Computed values

| Compound | Space group | Case | Functional | Work function [eV] | measured |
|---|---|---|---|---|---|
| orthorhombic TiTa | Cmmm | (010) facet, 6.9 Å thick | PBEsol | 4.78 | - |
| rhombohedral CaGeSi | R3m | (11-20) facet, 7.8 Å thick | PBE | 3.20 | - |
| CeB6 | Pm-3m | (111) surface, 4.7 Å film | LDA | 4.32 | work function 2.71 eV (single crystal, (111) face, thermionic emission) |
| orthorhombic NbWMo2 | Cmm2 | (010) facet, 4.5 Å thick | WC | 4.30 | - |